First-principles data

(0 0 1)-oriented silicon-I surface, 4.1 Å layer with hydrogen surface passivation
functional: GGA-PBEsol
γ (relative to bulk and molecular H2): 0.491 J m⁻²

WTiNaO4 (P3m1, No. 156)
functional: r²SCAN+D3(BJ)
net spin moment: 0.1 Bohr magnetons per atom

CdH2O2 (P-3m1), sheet, 3 layers
functional: LDA
remark: doubtful
mh* (harmonic average over directions): 1.035 m0

(1 1 1)-oriented fcc palladium surface, film thickness 4.5 Å
functional: GGA-PBEsol
work function Φ: 5.4 eV
experiment: work function 5.44 eV ((111) face)

ordered Li9Si2.5Ge1.5 (P3m1, No. 156)
functional: PBE+D3(BJ)
remark: doubtful: it includes the strain energy of another functional's geometry
E_mix (ref. Li9Ge4 and Li9Si4, both P63/mmc): 2.578 meV per atom

InGaSe2 (R3m), sheet, 4 layers
functional: PBE+D3(BJ)
remark: doubtful
IP: 5.0 eV

aluminum chloride (C2/m, No. 12), two-dimensional crystal, 3 monolayers
functional: PBE+D3(BJ)
energy of cleavage: 0.2 J m⁻²

(0001)-oriented alpha-quartz silica surface, film thickness 10.9 Å
functional: GGA-PBEsol
surface energy: 2.4 J m⁻²
experiment: SiO2 (quartz, P3121): mean surface energy 0.78 J/m² (powder)